Computed values

Calculations on TiGe (P63/mmc, hexagonal) with DFT-PBEsol yield a density of states within about 0.2 eV of the Fermi level of 0.277 states/eV per atom and a mean Fermi velocity of 3.131 10⁵ m/s.
Calculations on FeRu (Pm-3m, cubic) (biaxially strained by -1% in the (001) plane) with DFT-PBEsol yield a density of states within about 0.4 eV of the Fermi level of 0.951 states/eV per atom, a largest spin moment on one atom of 2.436 μB and an energy relative to the unstrained cell of -0.402 meV/atom.
Calculations on a two-dimensional (2D) nanosheet of ordered Sn0.375Ge0.625S0.5Se0.5 (in-plane εxx = εyy = +3%) with LDA+SOC (remark: doubtful) yield an ionization potential of 5.17 eV.
Calculations on WMoO6 (Amm2) (at 6 GPa) with DFT-PBEsol yield a theoretical band gap of 1.19 eV.
Calculations on Ge2SbGaTe5 (P3m1, trigonal) with MS2 yield a density of states within about 0.2 eV of the Fermi level of 0.285 states/eV per atom.
Calculations on ordered Bi2Se1.5Te1.5 (Pm, monoclinic) (+1.5% equibiaxial strain in (001), other strain components zero) with PBE+D3(BJ) (remark: doubtful: the k-points may have missed a band edge, or a crossing of bands) yield a mean electron effective mass of 0.14 electron masses.
With PET-OMAD-S (machine-learned potential), we obtain for AgO (argentic oxide) (P42/mmc, tetragonal) (biaxially strained by +0.8% in the (001) plane) a volume of 14.3 Å³ per atom. In experiments on unstrained AgO (C2/c), the volume is 13.33 Å³/atom (diffraction).
Calculations on Sr2HfZrO6 (Fm-3m) (at 5 GPa) with DFT-PBEsol yield a bulk modulus of 191 GPa.
With DFT-PBE, we obtain for Ta2MoLi (Fm-3m, cubic) a density of states at the Fermi level of 0.826 states/eV per atom and a mean Fermi velocity of 4.181 10⁵ m/s.
With PET-OMat-S (machine-learned potential), we obtain for cubic Laves phase Au2Pb (+2% equibiaxial strain in (001), other strain components zero) an energy relative to the unstrained cell of 8.732 meV/atom and a mean in-plane stress, positive in tension of 2.951 GPa.
Calculations on ordered Cd0.5Zn0.5Te (P3m1, trigonal) (-1% strain applied along the [11-20] axis) with DFT-r2SCAN yield a mean electron effective mass of 0.10 electron masses.
Calculations on SrSi2 (strontium disilicide) (I4/mmm, tetragonal) with DFT-PBE yield a lowest optical phonon at the zone centre (negative if imaginary) of 154.3 cm⁻¹.